Simulation summary

- Ca2Fe2As2N (space group C2/m): DFT-r2SCAN net spin moment 0.0 μB/atom
- Ti3MnPd4 (space group P4/mmm): DFT-r2SCAN net spin moment 0.3 μB/atom
- CePtSi (space group I4_1md): DFT-r2SCAN net spin moment 0.0 μB/atom
- Ca2RuF8 (space group C2/m): DFT-r2SCAN net spin moment 0.0 μB/atom
- YCoB5O10 (space group P2_1/c): r2SCAN+U net spin moment 0.2 μB/atom
- Pu2ClF4 (space group R-3m): r2SCAN+U net spin moment 1.6 μB/atom
- KGd(SeO4)2 (space group P-3m1): DFT-r2SCAN net spin moment 0.6 μB/atom
- Ca3MgNi8 (space group R3m): DFT-r2SCAN net spin moment 0.2 μB/atom
- ZrTi7Co5 (space group Imm2): DFT-r2SCAN net spin moment 0.0 μB/atom
- Co5PtS8 (space group F-43m): DFT-r2SCAN net spin moment 0.1 μB/atom
- Cu2Fe5(PO4)6 (space group P-1): r2SCAN+U net spin moment 0.0 μB/atom
- C28H30MnN6O8S2 (space group P-1): r2SCAN+rVV10 net spin moment 0.1 μB/atom
- V5Mn4Fe (space group P4/mmm): DFT-r2SCAN net spin moment 0.2 μB/atom
- Pd4Ag (space group Immm): DFT-r2SCAN net spin moment 0.2 μB/atom
- beta-YF3-type gadolinium fluoride: DFT-r2SCAN net spin moment 1.8 μB/atom [experimental value: saturation moment per atom = 1.75 μB (powder, 2 K, VSM magnetometry)]
- ortho-II YBCO6.5: DFT-r2SCAN net spin moment 0.0 μB/atom